[HSE06 hybrid DFT] Janus SnSSe in P3m1, #156, +2% biaxial strain parallel to (0001): calculated VBM–CBM gap = 1.3 eV [experiment: SnSSe (alloy, P-3m1): band gap = 1.59 eV (nanostructure, diffuse reflectance)]
[GGA-PBEsol] tetragonal WMo2Pt in P4/mmm, #123: calculated VBM–CBM gap = 0.0 eV
[B3LYP] trigonal ScCuS2 in P3m1, #156: calculated VBM–CBM gap = 2.1 eV [experiment: band gap = 2.05 eV (powder, diffuse reflection spectroscopy)]
[vdW-DF-C09] tetragonal Ti2VCN2 in I4/mmm, #139: calculated VBM–CBM gap = 0.0 eV
[HSE06@PBE] AlCl3 in R-3c: calculated VBM–CBM gap = 4.8 eV
[HSE06 hybrid DFT] trigonal BaAlGeH in P3m1, #156: calculated VBM–CBM gap = 1.2 eV
[GFN1-xTB (tight binding)] zinc-blende SiGe, +0.5% biaxial strain parallel to (001): calculated VBM–CBM gap = 0.3 eV [experiment: Si0.5Ge0.5 (alloy, amorphous): optical gap = 1.45 eV (film, hydrogenated a-Si,Ge:H, about 50 at.% Ge, glow discharge, Tauc plot)]
[vdW-DF] rock-salt ZrN: calculated VBM–CBM gap = 0.0 eV [experiment: band gap = 0 eV (NaCl type, a metal, no gap)]
[GGA-PBEsol] rhombohedral NaSbSe2 in R-3m, #166: calculated VBM–CBM gap = 0.6 eV [experiment: NaSbSe2 (Fm-3m): band gap = 1.3 eV (298 K, approximate)]
[PBE+D3] tetragonal Cd2SSe in P-4m2, #115: calculated VBM–CBM gap = 0.8 eV
[HSE06@PBE] orthorhombic Al3P2Sb in Imm2, #44, same cell size and shape as Al3P2As: calculated VBM–CBM gap = 1.1 eV
[PBE0@PBE] CaCl2-type CaBr2: calculated VBM–CBM gap = 6.8 eV